Simulation summary

AgCN in R3m, (112̄0) in-plane biaxial strain of +0.5%
functional: PET-OMAD-S+D3(BJ) (machine-learned potential)
remark: doubtful: it relaxed to a cell whose proportions differ from the given one's by over 8%
volume: 16.0 Å³/atom

Al₂ZnTe₄ in P4̄2m
functional: LDA
volume: 28.9 Å³/atom

ordered Mg₀.₂₅Cd₀.₇₅S in R3m
functional: HSE06
volume: 24.8 Å³/atom

BiPbRb in P6₃mc
functional: PET-OMAD-S (machine-learned potential)
volume: 41.4 Å³/atom

CrSeSO₈ in Cm
functional: rev-vdW-DF2
volume: 13.3 Å³/atom

In₂Zr₃S₆ in C2/m, (010) in-plane biaxial strain of -2.25%
functional: r²SCAN
volume: 23.0 Å³/atom

SbSeO in I4/mmm
functional: TM
volume: 18.8 Å³/atom

Ca3Zn in Cmcm
functional: PBEsol
volume: 32.7 Å³/atom

ordered Ga₁.₅Al₀.₅NSb in Pm
functional: PET-OMat-S (machine-learned potential)
volume: 19.3 Å³/atom

TaCd₂N₃ in C2/m, +0.8% axial strain in the [100] direction
functional: r²SCAN
volume: 12.6 Å³/atom

KNaCu2S2 in Cm
functional: PET-OMat-S (machine-learned potential)
volume: 20.3 Å³/atom

Ag₂Ca in P6/mmm
functional: PBEsol+D3(BJ)
remark: doubtful: it relaxed to a cell whose proportions differ from the given one's by over 8%
volume: 20.6 Å³/atom
expt.: Ag2Ca (Imma): volume = 23.05 Å³/atom (diffraction)

SrSnS3 in Cmcm
functional: HSE06
volume: 23.0 Å³/atom

SnV₂ in I4/mmm, (001) in-plane biaxial strain of +1.5%
functional: PBEsol
volume: 15.6 Å³/atom

Pd₇V in Fm3̄m
functional: HSE06
volume: 15.0 Å³/atom

CuAuSb in F4̄3m
functional: MS2
volume: 19.9 Å³/atom

Ru₈Cr in I4/mmm
functional: r²SCAN
volume: 13.4 Å³/atom

S in C2/c
functional: rev-vdW-DF2
volume: 24.4 Å³/atom
expt.: volume = 25.31 Å³/atom (163 K, diffraction)

double perovskite Ba2CdWO6 in Fm-3m
functional: SevenNet-l3i5 (machine-learned potential)
volume: 15.3 Å³/atom

Ni₂Pd₃GeSi₄ in Amm2
functional: PBEsol
volume: 14.1 Å³/atom

NbTi₂CrN₄ in R3m
functional: r²SCAN
volume: 9.7 Å³/atom

ZnCuSrGe₂ in I4̄m2
functional: PBEsol
volume: 18.7 Å³/atom

rock-salt InN in Fm3̄m
functional: MACE-MPA-0 (machine-learned potential)
volume: 12.9 Å³/atom
expt.: InN (P63mc): volume = 15.39 Å³/atom (diffraction)

Mg₂NbZr₃C₂ in P3m1
functional: r²SCAN
volume: 18.3 Å³/atom

V2TaNbO8 in Pnc2, at 12 GPa
functional: r²SCAN
volume: 10.4 Å³/atom

ordered GaP₀.₂₅As₀.₇₅ in Amm2
functional: GFN1-xTB (tight binding)
volume: 23.6 Å³/atom

ZrLuN₂ in P4/mmm
functional: HSE06
volume: 12.6 Å³/atom

WZrN₂ in P6̄, (0001) in-plane biaxial strain of -2%
functional: r²SCAN
volume: 11.4 Å³/atom

Zn4O3Te in I-42m
functional: SG4
volume: 14.7 Å³/atom

Ba2UCrO6 in Fm-3m
functional: PBEsol
volume: 14.0 Å³/atom

Au₄Pd₃La₂ in Fmmm, (100) in-plane biaxial strain of -3%
functional: PBEsol
volume: 18.6 Å³/atom

Cs2MgH4 in I4/mmm
functional: r2SCAN0
volume: 19.4 Å³/atom
expt.: Cs2MgH4 (Pnma): volume = 23.59 Å³/atom (diffraction)